Simulation summary

1. trigonal Sr2Ni3 (P-3m1): AM05 heat of formation -0.1 eV atom⁻¹
2. orthorhombic CaAu2SiS4 (I222): r²SCAN heat of formation -0.9 eV atom⁻¹
3. monoclinic InB3As4 (Cm): MS1 heat of formation 0.3 eV atom⁻¹
4. tetragonal LuNbO4 (I41/amd): r²SCAN heat of formation -3.3 eV atom⁻¹
5. rhombohedral Sc2AsS (R-3m): MACE-MPA-0 (machine-learned potential) heat of formation -1.6 eV atom⁻¹
6. Ti2Cu3Al (Cmmm): BLYP (remark: doubtful: it includes the strain energy of another functional's geometry) heat of formation -0.1 eV atom⁻¹
7. TlSe-type In0.5Ga0.5Te: PET-MAD-S 1.6 (machine-learned potential) heat of formation -0.4 eV atom⁻¹
8. orthorhombic In4NAs3 (Pmm2): HSE (remark: doubtful: it includes the strain energy of another functional's geometry) heat of formation -0.1 eV atom⁻¹
9. NbO2 (Pa-3): r²SCAN heat of formation -2.6 eV atom⁻¹; vs measured: NbO2 (I41/a): formation enthalpy -796.2 kJ/mol (298 K)
10. FeRu3Al12 (Amm2): SevenNet-0 (machine-learned potential) heat of formation -0.5 eV atom⁻¹
11. tetragonal LaRuPtSi2 (P4/nmm): HSE heat of formation -1.2 eV atom⁻¹
12. monoclinic Ag3SbTe4 (C2/m): r²SCAN-L (remark: doubtful: it includes the strain energy of another functional's geometry) heat of formation -0.1 eV atom⁻¹
13. rhombohedral K2InBiBr6 (R3): MACE-MPA-0 (machine-learned potential) heat of formation -1.3 eV atom⁻¹
14. monoclinic W2Ru3Ni (Cm): AM05 (remark: doubtful: it includes the strain energy of another functional's geometry) heat of formation 0.2 eV atom⁻¹
15. Pb3ZnS3Se (R3m): BEEF-vdW (remark: doubtful: it includes the strain energy of another functional's geometry) heat of formation -0.5 eV atom⁻¹
16. orthorhombic Hf2ZrScNb4 (Cmm2), Cmm2 order with 67% unlike pairs: HSE (remark: doubtful: it includes the strain energy of another functional's geometry) heat of formation 0.1 eV atom⁻¹
17. tetragonal Y3Ru2Pb (P4/mmm): GGA-PBEsol heat of formation -0.4 eV atom⁻¹
18. Heusler VCo2Ga: DFT-LDA heat of formation -0.3 eV atom⁻¹; vs measured: formation enthalpy -113.6 kJ/mol (powder, 298 K, high-temperature direct synthesis calorimetry)
19. cubic HfZr3Co4Fe4In4 (P-43m): HSE (remark: doubtful: it includes the strain energy of another functional's geometry) heat of formation 0.1 eV atom⁻¹
20. monoclinic LaYO3 (P2/c): r²SCAN (remark: doubtful: it includes the strain energy of another functional's geometry) heat of formation -3.8 eV atom⁻¹
21. Ba2Lu2Se5 (Ima2): GGA-PBEsol heat of formation -1.9 eV atom⁻¹
22. tetragonal Sc4IrCu3 (P4/mmm): vdW-DF2 heat of formation -0.6 eV atom⁻¹
23. orthorhombic Y3In2N5 (Immm): DFT-LDA (remark: doubtful: it includes the strain energy of another functional's geometry) heat of formation -1.4 eV atom⁻¹
24. tetragonal TaNi2Al2Ge (I4/mmm): DFT-LDA (remark: doubtful: it includes the strain energy of another functional's geometry) heat of formation -0.4 eV atom⁻¹